## LaNa2S2SbTe2 in P2/m
DFT (LDA) results
hole mass (harmonic mean over directions): 0.421 m_e

## Mn2AgSnSe4 in I-42m
PBEsol+DMFT results
largest lasting moment of a d shell in the paramagnet: 4.264 μB
largest instantaneous moment of a d shell: 4.328 μB

## Al4CoPt3 in R3
r2SCAN+rVV10 results
volume: 14 Å³ per atom

## tetragonal As2BaFe2 in I4/mmm
DFT-PBEsol results
density of states within about 0.2 eV of the Fermi level: 0.681 states/eV per atom

## PrRh2Si2 in I4/mmm, (100) surface, 4.0 Å film
vdW-DF2 results
net magnetic moment: 0.5 μB per atom

## ordered Cd2Sn2.5Ge0.5O8 in P-1, neutral V_O defect (site 2 of 8), 52 atoms per supercell, pure elements as reference
DFT-r2SCAN results
remark: doubtful: the cell isn't fully relaxed
formation energy: 3.7 eV

## D022 Al3Ti, Mo_Ti defect, 1/9 substitution
rev-vdW-DF2 results
remark: doubtful: it includes the strain energy of another functional's geometry
substitution energy: 0.2 eV

## FrLiMgTe2 in I-4m2, (100) face, t_film = 11.5 Å
PET-MAD-S 1.6 (machine-learned potential) results
surface energy: 0.4 J/m²

## WCrO4 in Cmmm, Mo substituting for W, 1 in 4
r2SCAN+rVV10 results
remark: not the ground state
largest spin moment on one atom: 2.618 μB

## BeK2O2 in P2_1/c, Cl_O defect (next to 1 Be), 1/16 substitution
DFT-HSE06 results
calculated widest gap near the Fermi level: 3.834 eV
calculated gap between filled and empty levels: 0.000 eV

## BaAu in Pnma, (100) surface, 12.4 Å film
DFT-HSE06 results
calculated band gap: 0.0 eV

## BaZnOS in Pca21
r2SCAN+D4 results
volume: 21 Å³ per atom
experimental value: BaZnOS (Cmcm): volume = 19.47 Å³/atom (240 K, diffraction)

## Mo3S3SeTe2 in Cm, sheet, 1 layer
r2SCAN+D3(BJ) results
formation energy: -0.6 eV per atom

## CuGeU in P-6m2, (11-20) face, t_film = 6.1 Å
DFT-PBEsol results
net magnetic moment: 0.9 μB per atom

## Sc2PdSi2, (100) film, about 13 Å thick (on the ordered crystal's own axes), with Zr for the outermost Sc
DFT-HSE06 results
work function: 3.7 eV

## delta′-NTi2, F_N defect, 1/10 substitution
r2SCAN+SOC results
density of states within about 0.4 eV of the Fermi level: 0.516 states/eV per atom

## Ga2OSc6 in Fm-3m
DFT (LDA) results
formation energy: -1.1 eV per atom

## Mg6Rh2Pt in P-3m1, Cu substituting for Rh, 1 in 8
MS-PBEl results
density of states within about 0.4 eV of the Fermi level: 0.355 states/eV per atom

## PoSe3 in Im-3m, (001) face, t_film = 17.6 Å
HSE12s results
remark: doubtful: it includes the strain energy of another functional's geometry
surface energy: 0.1 J/m²

## Ge2O3, two-dimensional (2D) nanosheet
HSEsol results
calculated widest gap near the Fermi level: 4.933 eV
calculated gap between filled and empty levels: 4.933 eV

## CaRhCoP2 in I-4m2, (100) surface, 7.8 Å film
DFT-PBEsol results
surface energy: 1.4 J/m²

## CuNpOP in P4/nmm, neutral V_Np defect, cell size N_atoms = 32
vdW-DF2 results
density of states within about 0.4 eV of the Fermi level: 0.901 states/eV per atom
spin polarisation near the Fermi level: 77.86 %
net spin moment of the cell: 18.28 μB
largest spin moment on one atom: 2.925 μB

## ScRhGe in P-62m
r2SCAN+SOC results
density of states within about 0.4 eV of the Fermi level: 0.399 states/eV per atom

## CaSc4Zn5 in P4/mmm, (110) surface, 4.7 Å film
DFT-PBEsol results
density of states within about 0.2 eV of the Fermi level: 1.353 states/eV per atom